In7GaSe8 [Pm]
functional: DFT-LDA
remark: doubtful: it includes the strain energy of another functional's geometry
formation energy: -0.5 eV per atom

ordered PbS$_{0.5}$Se$_{0.5}$ [#156]
functional: r2SCAN meta-GGA
remark: doubtful: it includes the strain energy of another functional's geometry
formation energy: -0.6 eV per atom

HfZr$_2$N$_2$ [#10]
functional: PET-MAD-S 1.6 (machine-learned potential)
formation energy: -1.6 eV per atom

AlB2-type ThAl$_2$
functional: r2SCAN+rVV10
formation energy: -0.5 eV per atom
lab value: formation enthalpy = -140 kJ/mol (298 K, direct synthesis calorimetry)

ordered Si$_{0.25}$Ge$_{0.75}$O$_2$ [#156]
functional: SCAN
remark: doubtful: it includes the strain energy of another functional's geometry
formation energy: -1.9 eV per atom

Zr3TiO8 [I-42m]
functional: SevenNet-0 (machine-learned potential)
formation energy: -3.3 eV per atom

ZrGe2O6 [C222]
functional: MACE-MPA-0 (machine-learned potential)
formation energy: -2.2 eV per atom

Ga$_2$ScAlO$_6$ [#1]
functional: DFT (PBE)
remark: doubtful: it includes the strain energy of another functional's geometry
formation energy: -2.5 eV per atom